* BeS2Zn (P-4m2): PBEsol+D3(BJ) elastic Debye temperature θ_D 477.2 K
* MnO (P6_3mc), in the CdO lattice: hybrid DFT (HSE06) largest local spin magnetic moment μ_spin 4.460 Bohr magnetons; vs observed: unstrained MnO (rock-salt, Fm-3m): ordered moment 4.7 μB (for Mn)
* BaIrO6Pd (P312), (0001) biaxial strain, ε = -2.4%: DFT (PBEsol) V/N 14.6 Å3/atom
* BaCoCu2O4 (P4/mmm): DFT (PBEsol) bulk elastic modulus 81 GPa
* As2Mg6NP (Fm-3m): hybrid DFT (HSE06) electron band mass 0.09 m_0
* Sc4InAl (P-6m2): DFT (r2SCAN) bulk resistivity at room temperature 73.9 micro-ohm cm
* A15 Fe (Pm-3n): HSE12 V/N 12.9 Å3/atom; vs observed: Fe (Im-3m): volume 11.64 Å³/atom (10 K, diffraction)
* MgO3Si ilmenite, -0.75% uniaxial strain parallel to [1-100]: rev-vdW-DF2 theoretical VBM–CBM gap 6.18 eV; vs observed: unstrained MgO3Si (enstatite, Pbca): band gap 8.8 eV (300 K, normal-incidence specular reflectance)
* HfTiSe2Te2 (P-3m1): rev-vdW-DF2 formation energy -1.03 eV per atom
* Cd2MgSSeTe (Cm), (001) biaxial strain, ε = +2%: PET-OMat-S+D3(BJ) (machine-learned potential) minimum optical phonon frequency ω_min at the Γ point (imaginary modes negative) 43.65 cm^-1
* BeCd2Te3 (P3m1), +1.2% biaxial strain in the (0001) plane: DFT (PBEsol) E(ε) − E(0) 1.987 meV atom⁻¹, mean in-plane stress σ_∥ (positive = tensile) 0.875 GPa
* ordered Hf0.5Ti0.5Zn (Fm-3m): DFT (PBEsol) electronic DOS in a window of about ±0.2 eV centered on the Fermi energy 0.333 states/eV per atom, mean magnitude of the group velocity on the Fermi surface 2.948 10⁵ m/s, free-carrier plasma energy averaged over all directions 2.001 eV, bulk resistivity × MFP, directional mean 44.64 10⁻¹⁶ Ω m²
* AgAsBa2 (R-3m): DFT (PBEsol) theoretical E_g^dir 0.669 eV
* BaCO3 (Imm2): DFT (PBEsol) formation energy -2.32 eV per atom; vs observed: BaCO3 (witherite, Pnma): formation enthalpy -1213 kJ/mol
* ScInN2 (R-3m), at 5 GPa: WC theoretical E_g^dir 2.625 eV
* GeLiP (R3m): DFT-LDA bulk elastic modulus 46 GPa
* BaCdO6Se2 (R-3), in the BaSrSe2O6 lattice: hybrid DFT (HSE06) average nearest-neighbor distance ⟨d_NN⟩ 1.900 Å, ⟨d_NN⟩ (Cd site, 6-fold coordination) 2.403 Å
* AsAuCa (P-6m2), +1.5% uniaxial strain parallel to [1-100]: DFT (PBEsol) minimum optical phonon frequency ω_min at the Γ point (imaginary modes negative) 24.10 cm^-1
* HfNi2As2 (P-3m1): hybrid DFT (HSE06) minimum optical phonon frequency ω_min at the Γ point (imaginary modes negative) 92.16 cm^-1
* Cl2INa (C2/c): DFT (r2SCAN) crystallographic density D_x 3.002 g/cm^3, average nearest-neighbor distance ⟨d_NN⟩ 2.630 Å, length of lattice vector a 14.75 Å, b lattice parameter 4.200 Å, cell length c 8.066 Å, β (conventional cell) 102.1 degrees
* Ga2Se3 (I41md): SOGGA V/N 27.0 Å3/atom; vs observed: Ga2Se3 (Cc): volume 24.56 Å³/atom (diffraction)
* PtSi2Zr2 (Immm): WC electronic DOS in a window of about ±0.2 eV centered on the Fermi energy 0.560 states/eV per atom
* Se4W (P4/mcc): LDA+SOC (remark: doubtful) electronic DOS in a window of about ±0.2 eV centered on the Fermi energy 0.512 states/eV per atom
* CoFe2Mn (I4/mmm): MEAM (force field) C44 94.29 GPa, ν (Hill average) 0.352, polycrystalline longitudinal sound velocity 5.730 km/s, polycrystalline shear wave velocity 2.736 km/s, elastic Debye temperature θ_D 403.8 K
* F2NaO2 (C2/m): DFT (r2SCAN) formation energy -1.07 eV per atom
* Ga2Hf2MoV (P-4m2): TM V/N 16.8 Å3/atom
* InAl2P2As (I-4m2), -3.6% uniaxial strain along [110]: DFT (r2SCAN) (remark: without LO-TO splitting) ω_max(Γ) 438 cm^-1
* CNbZr (P3m1): hybrid DFT (HSE06) theoretical VBM–CBM gap 0.00 eV
* β-GeO8P2Sr: CAM-B3LYP theoretical E_g^dir 10.00 eV
* ordered InP0.4Sb0.6 (I-4m2): PET-MAD-S 1.6 (machine-learned potential) V/N 31.0 Å3/atom
* BGaNSb (P3m1), (0001) biaxial strain, ε = +2.4%: DFT (r2SCAN) length of lattice vector a 3.539 Å, cell length c 5.801 Å, crystallographic density D_x 5.710 g/cm^3, average nearest-neighbor distance ⟨d_NN⟩ 1.878 Å, shortest B–neighbor distance in the first coordination shell 1.558 Å, maximum first-shell B–neighbour separation r_max 1.558 Å
* InPd2Zr (P4/mmm): DFT (PBEsol) crystallographic density D_x 9.683 g/cm^3, average nearest-neighbor distance ⟨d_NN⟩ 2.832 Å, length of lattice vector a 3.386 Å, cell length c 6.266 Å, ⟨d_NN⟩ (In site, 8-fold coordination) 2.924 Å